Formula & Space group & measured & Method & Atomic volume [A^3/atom] \\
\hline
half-Heusler TiPtSn & - & volume 19.48 Å³/atom (diffraction) & r2SCAN & 19.8 \\
RuAs₃O₇ & Cmcm, #63 & - & r2SCAN+rVV10 & 12.5 \\
clinopyroxene CaZnGe₂O₆ & C2/c, #15 & volume 12.01 Å³/atom (298 K, diffraction) & r2SCAN & 11.9 \\
chalcopyrite CuInS₂ & I4̄2d, #122 & volume 21.22 Å³/atom (diffraction) & r2SCAN & 21.2 \\
HfTe & P4/nmm & - & r2SCAN & 25.8 \\
ThCr2Si2-type BaRh2As2 & I4/mmm & - & r2SCAN & 21.4 \\
InGaO3 & R-3 & InGaO3 (P63/mmc): volume 11.42 Å³/atom (diffraction) & r2SCAN & 11.1 \\
Li₂InAlTe₄ & I4̄, #82 & - & HSE06+D3 & 29.4 \\